First-principles data

DFT (LDA) predicts that SbVS₄ (#187) (in the unit cell of SbVSe₄) has a magnetic moment of 0.12 μB per atom.

WC predicts that cubic perovskite RuSrO₃ has a magnetic moment of 0.37 μB per atom. Measurements on RuSrO3 (orthorhombic perovskite, Pnma) find a saturation moment per atom of 0.32 μB (single crystal, magnetization).

MS2 gives GdScO₃ (gadolinium scandium oxide) (#62) (+3% uniaxial strain parallel to [100]) a magnetic moment of 1.40 μB per atom.

DFT-PBE predicts that ZrCrN₂ (zirconium chromium nitride) (#164) (remark: not the ground state) has a magnetic moment of 0.58 μB per atom.

DFT-PBE predicts that Cr2Co21B6 (Fm-3m) has a magnetic moment of 0.69 μB per atom.

DFT-PBEsol predicts that intermetallic MgNd (#123) (+2% equibiaxial strain in (001)) has a magnetic moment of 0.00 μB per atom.

DFT-PBEsol predicts that intermetallic FeCo₄Ni (#156) (-0.5% equibiaxial strain in (0001)) has a magnetic moment of 1.55 μB per atom.

DFT-PBE gives La2CoO4 (I4/mmm) a magnetic moment of 0.25 μB per atom.

DFT (r2SCAN) predicts that Cr₃Ag₂SbO₈ (#166) has a magnetic moment of 0.00 μB per atom.

DFT (LDA) gives FeNiO₂ (iron nickel oxide) (#10) a magnetic moment of 0.00 μB per atom.

DFT (r2SCAN) predicts that intermetallic MnAl (#221) (in the unit cell of MnZn) has a magnetic moment of 0.00 μB per atom.

DFT-PBE predicts that FeS (R-3m) (on the lattice of MnS) has a magnetic moment of 0.00 μB per atom.

PBE+U gives LiMn₁₁O₁₇ (lithium manganese oxide) (#160) a magnetic moment of 1.52 μB per atom.

rev-vdW-DF2 predicts that NiI₂ (nickel iodide) (#166) (external pressure of 3 GPa) has a magnetic moment of 0.55 μB per atom.

DFT-PBEsol gives VNb₂TaO₈ (vanadium niobium tantalum oxide) (#6) (shear strain of +2.25% between the [010] and [100] directions) a magnetic moment of 0.21 μB per atom.

DFT-PBE predicts that L12 PdNi₃ (#221) has a magnetic moment of 0.60 μB per atom. When Ni0.75Pd0.25 (alloy, Fm-3m) is measured, the saturation moment per atom is 0.59 μB.